First-principles data

| Crystal | Space group | System | Theory | Remark | Result | measured |
|---|---|---|---|---|---|---|
| anatase (TiO$_{2}$) | - | under +1.5% shear between [100] and [001] | HSE | - | calculated E$_{g}$ (direct) 3.986 eV | unstrained TiO2 (anatase, I41/amd): smallest direct gap = 3.5 eV |
| full-Heusler NbFe$_{2}$Ga | Fm-3m | - | GGA-PBEsol | - | mean atomic volume 12 Å³/atom | - |
| Pt$_{2}$Se$_{3}$Te | P3m1 | external pressure of 0.5 GPa | r2SCAN+D3(BJ) | - | lattice constant a 3.820 angstrom; lattice parameter c 10.15 angstrom; crystallographic density D$_{x}$ 9.774 g/cm3; average nearest-neighbor distance 2.557 angstrom; shortest Se nearest-neighbour distance 2.532 angstrom; maximum first-shell bond length around selenium 2.559 angstrom | - |
| Au5Ag | P4/mmm | - | GGA-PBEsol | - | calculated band gap E$_{g}$ 0.0 eV | - |
| MgCdHg$_{2}$S$_{4}$ | Pm | - | SOGGA11 | - | bulk modulus 41 GPa | - |
| AlRuGa | Cmcm | - | optB88-vdW | - | calculated band gap E$_{g}$ 0.0 eV | - |
| KRhTe$_{2}$ | R-3m | - | M06-HF | - | calculated band gap E$_{g}$ 5.4 eV | - |
| Bi$_{2}$OS$_{2}$ | Ibam | - | r²SCAN | - | mean atomic volume 22 Å³/atom | - |
| Ti2NbSb | P4/mmm | - | r²SCAN | - | ΔE$_{f}$ -0.4 eV/atom | - |
| ZnMnF$_{6}$ | R-3 | keeping the ZnIrF$_{6}$ lattice | GGA-PBEsol | - | lowest optical phonon frequency at Γ (imaginary shown as negative) 96.42 cm⁻¹ | - |
| Cs$_{2}$PtP$_{2}$ | Cmcm | - | PET-OMAD-S (machine-learned potential) | - | lowest optical phonon frequency at Γ (imaginary shown as negative) 39.96 cm⁻¹ | - |
| CsHF | C2/m | - | GGA-PBEsol | - | mean atomic volume 23 Å³/atom | - |
| AlInSi2O7 | C2 | - | GGA-PBEsol | - | bulk modulus 174 GPa | - |
| KAg$_{2}$SbSe$_{4}$ | I-42m | biaxially strained by +1% in the (100) plane | r2SCAN-L | - | mean atomic volume 29 Å³/atom | - |
| ZnHfN2 | I41/amd | - | GGA-PBEsol | - | effective mass of electrons 0.38 m_0 | - |
| Hf$_{2}$SnS$_{4}$Se$_{2}$ | P-3m1 | under +5.4% shear between [0001] and [1-100] | rVV10 | - | energy relative to the unstrained structure 1.433 meV atom⁻¹; shearing stress 0.321 GPa | - |
| Zr3N2 | R-3m | at 1.5 GPa | r²SCAN | without LO-TO splitting | highest Γ-point phonon frequency 488 cm⁻¹ | - |
| GaAl$_{2}$B$_{2}$N$_{5}$ | Cm | under +5.4% shear between [001] and [010] | HSE | - | calculated E$_{g}$ (direct) 4.305 eV; energy relative to the unstrained structure 14.55 meV atom⁻¹; shearing stress 9.891 GPa | - |
| Al2B3N4As | Imm2 | - | HSE | - | calculated E$_{g}$ (direct) 1.321 eV | - |
| ZrTa$_{2}$Rh$_{9}$ | P-3m1 | - | r²SCAN | - | mean atomic volume 15 Å³/atom | - |
| Al₂InGaO₆ | #164 | in the unit cell of ScInAl₂O₆ | r²SCAN | - | calculated band gap E$_{g}$ 3.0 eV | - |
| L12 Fe$_{3}$Ga | - | under +3% shear between [001] and [110] | rMS-RPBEl | - | DOS near E$_{F}$ (about ±0.2 eV) 0.416 states/eV per atom; mean carrier speed at the Fermi energy 3.148 10⁵ m/s; spin polarisation in the vicinity of the Fermi level -56.98 %; max. atomic spin moment m$_{s}$ 2.433 μ_B; energy relative to the unstrained structure 4.701 meV atom⁻¹; shearing stress 4.172 GPa | unstrained Fe3Ga (Fm-3m): ordered moment = 2.5 μB (for Fe) |
| Ca$_{2}$La$_{4}$In$_{2}$SO | I4/mmm | - | HISS | - | calculated band gap E$_{g}$ 0.0 eV | - |
| FeSi2 | P4/mmm | - | vdW-DF3-opt1 | - | calculated band gap E$_{g}$ 0.0 eV | FeSi2 (β, Cmce): band gap = 0.83 eV (single crystal, indirect, p-type, extrapolated to 0 K, exciton binding energy of 12.6 meV assumed, optical absorption) |
| ScZrCdZn | P4mm | - | TM | doubtful: it includes the strain energy of another functional's geometry | ΔE$_{f}$ -0.3 eV/atom | - |
| LiBaScAs$_{2}$ | I-4m2 | - | HSE | - | mean atomic volume 25 Å³/atom | - |
| CaMg$_{5}$La$_{4}$ | P2/m | - | r²SCAN | - | mean atomic volume 31 Å³/atom | - |
| KLi$_{2}$Sb | R3m | - | PBEsol on HSE06 bands with spin–orbit coupling | doubtful | 300 K electron mobility averaged over x, y and z 149.6 cm²/(V s); μ$_{e}$,ab (300 K) 128.4 cm²/(V s); c-axis electron mobility μ$_{n}$ (300 K) 192.0 cm²/(V s); directionally averaged hole mobility at 300 K 42.84 cm²/(V s); μ$_{h}$ (⊥ c, 300 K) 63.04 cm²/(V s); c-axis hole mobility at 300 K 2.452 cm²/(V s) | - |
| Zr2AgZn | P4/mmm | - | HSE | without LO-TO splitting | highest Γ-point phonon frequency 180 cm⁻¹ | - |
| Y$_{2}$GaGe | Amm2 | - | SCAN | - | mean atomic volume 23 Å³/atom | - |
| CaYPt$_{2}$ | P4/mmm | -1.5% [001] uniaxial strain | DFT-LDA | - | mean atomic volume 20 Å³/atom | - |
| wurtzite BeO | P63mc | - | evGW0@PBEsol | - | calculated E$_{g}$ (direct) 10.71 eV | band gap = 10.5 eV (300 K, average over anisotropy) |